Computed values

MnFe3 in Pm-3m, +1.5% biaxial strain in the (001) plane, other dimensions held by MACE-MPA-0 (machine-learned potential) → strain energy per atom 3.630 meV/atom, mean biaxial stress (tension positive) 3.451 GPa
ordered Ge1.5Si1.5N4 in Pm, (100) plane strained biaxially by -0.75% by PBEsol (remark: doubtful) → m_h* (harmonic average over directions) 1.316 m0
FeCrLa2O6 in R-3 by PBEsol (remark: doubtful) → mean atomic volume 11 Å³ per atom
SiC in R3m by PBEsol (remark: without LO-TO splitting) → highest phonon wavenumber at q = 0 (without LO–TO splitting) 1088 cm-1 [experiment: SiC (3C (zinc blende), F-43m): highest zone-centre phonon = 797.5 cm⁻¹ (292 K, FTIR reflectance)]
zinc-blende CuCl in F-43m by PBE → mean atomic volume 20 Å³ per atom [experiment: volume = 19.90 Å³/atom (diffraction)]
ordered HfSn0.5Si0.5O4 in I-4m2, uniaxially strained by -1.2% along [110] by PBE → lattice constant a 6.756 angstrom, c 6.432 angstrom, calculated density 7.149 g cm⁻³, nearest-neighbor distance averaged over all atoms 1.852 angstrom, shortest Si–X distance (X in the first shell) 1.658 angstrom, largest Si–ligand distance in the first coordination shell 1.658 angstrom
InGaAlN3 in Cm by LDA → computed smallest direct gap 1.261 eV
ordered Hf0.5Zr0.5SSe in C2, C2 chemical order, 67% hetero-pairs by GLLB-SC → computed E_gap 3.2 eV
CdK2F2I2 in P4/mmm by r²SCAN+D3(BJ) → ΔE_f -2.1 eV/atom
ordered Mg0.5Zn0.5O in R3m, (0001) plane strained biaxially by +0.5% by PBE → lattice strain Δd/d_0 of the (0001) planes -0.339 %
HfZrN2 in P2/m by PBE → density of states within about 0.4 eV of the Fermi energy 0.305 states/eV per atom, total energy with respect to the C2/m-ordered phase 7.930 meV/atom
NbTaC2 in P4/mmm by PBEsol → minimum optical phonon frequency ω_min at the Γ point (imaginary modes negative) 180.7 cm-1